DFT results

Experimentally, bulk NaBiO3 (R-3) has an optical gap of 2.6 eV (at an unstated temperature). A (11$\bar{2}$0) slab of ilmenite-type sodium bismuthate(V) (t$_{film}$ = 5.6 Å) was studied in HSE06 hybrid DFT, where its theoretical E$_{gap}$ equals 2.53 eV.
In the lab, bulk InSn (phase not stated) shows a band gap of 0 eV (a metal, no gap). Within r2SCAN meta-GGA, InSn(010) surface (C2/m, no. 12) (t$_{film}$ = 6.7 Å) is found to have a theoretical E$_{gap}$ of 0.00 eV.
Within HSE06@PBE, CaMg3F8 (Immm) is found to have a theoretical E$_{gap}$ of 8.86 eV.
Within DFT (PBEsol), ScYN$_{2}$(010) surface (C2/m, no. 12) (t$_{film}$ = 6.6 Å) is found to have a theoretical E$_{gap}$ of 0.89 eV.
Within DFT (PBE), the (110) surface of WGeSi (P4/mmm) (6.9 Å film) is found to have a theoretical E$_{gap}$ of 0.00 eV.
Within DFT (PBE), ordered Sn$_{0.25}$Si$_{0.75}$(010) surface (Fmm2, no. 42) (19.2-Å-thick slab passivated with hydrogen) is found to have a theoretical E$_{gap}$ of 0.39 eV.
Within optB88-vdW, ordered Al$_{0.75}$Ga$_{0.25}$P (P$\bar{4}$3m, no. 215) is found to have a theoretical E$_{gap}$ of 1.73 eV.
A sheet of AlBN2 was studied in DFT (PBEsol), where its theoretical E$_{gap}$ equals 3.34 eV.